First-principles data

SrMg3P (Pm-3m); r²SCAN; average volume per atom: 27.6 Å³/atom
Li2NiP2 (Cmcm, no. 63); r2SCAN+rVV10; average volume per atom: 17.3 Å³/atom
LiCa3Cu2As3 (Amm2, no. 38); r²SCAN; average volume per atom: 19.4 Å³/atom
SrTaN2 (R-3m, no. 166); r²SCAN; average volume per atom: 13.2 Å³/atom
CsKHfO3 (Cc, no. 9); r²SCAN; average volume per atom: 19.7 Å³/atom
RbAs2F7 (C2); r²SCAN; average volume per atom: 16.6 Å³/atom
RbNbMoO6 (Cm); r²SCAN; average volume per atom: 15.3 Å³/atom
CaRh2P2 (I4/mmm, no. 139); GGA-PBEsol; average volume per atom: 15.3 Å³/atom
CaPdSb (Pnma); r²SCAN; average volume per atom: 22.6 Å³/atom
Cs2MoO4 (Cm, no. 8); r²SCAN; average volume per atom: 23.4 Å³/atom [experiment: Cs2MoO4 (Pnma): volume 23.15 Å³/atom (diffraction)]
LiCdBSe3 (Cc); r²SCAN; average volume per atom: 23.5 Å³/atom
AlNbO3 (P-6m2, no. 187); r²SCAN; average volume per atom: 10.2 Å³/atom
Ca2CuPS (P63/mmc); r²SCAN; average volume per atom: 20.2 Å³/atom
Na4AlGe (P4/nmm); GGA-PBEsol; average volume per atom: 28.8 Å³/atom
AsI3 (P6_3/mmc, no. 194); r2SCAN+D4; average volume per atom: 45.6 Å³/atom [experiment: AsI3 (R-3): volume 40.19 Å³/atom (diffraction)]
Cs3AuTe2 (R-3c, no. 167); r²SCAN; average volume per atom: 52.7 Å³/atom